Hf$_2$TiSnS$_8$, two-dimensional crystal, +0.8% in-plane biaxial strain
functional: DFT (PBE)
ionization potential: 6.33 eV

hexagonal ZrN in No. 194
functional: r2SCAN meta-GGA
formation energy per atom: -1.60 eV/atom
expt.: ZrN (Fm-3m): formation enthalpy = -87 kcal/mol (298 K)

alpha-quartz SiO2 in P3221
functional: PBE0@PBE
theoretical direct band gap: 8.869 eV
expt.: SiO2 (P42/mnm): optical gap = 8.75 eV (single crystal, 290 K, optical absorption threshold)

ZnMn2O4 in Imma
functional: DFT (PBE)
magnetic moment: 0.29 μB/atom

Zr3Hg in Pm-3n
functional: DFT (PBEsol)
DOS within ~0.2 eV of E$_F$: 0.702 states/eV per atom

hexagonal WCrSb$_2$ in No. 187
functional: DFT (PBE)
remark: not the ground state
formation energy per atom: 0.51 eV/atom

tetragonal YCd$_4$PO$_4$ in No. 123, +2.4% (001) biaxial strain, out-of-plane dimension fixed
functional: r2SCAN meta-GGA
theoretical energy band gap: 0.37 eV

tetragonal Ta$_3$Ga$_2$ in No. 127, (110) biaxial strain, ε = -1%
functional: DFT (PBE)
DOS within ~0.2 eV of E$_F$: 0.322 states/eV per atom
energy difference ΔE with respect to the unstrained lattice: 3.830 meV atom⁻¹
mean in-plane normal stress in the tension-positive convention: -3.552 GPa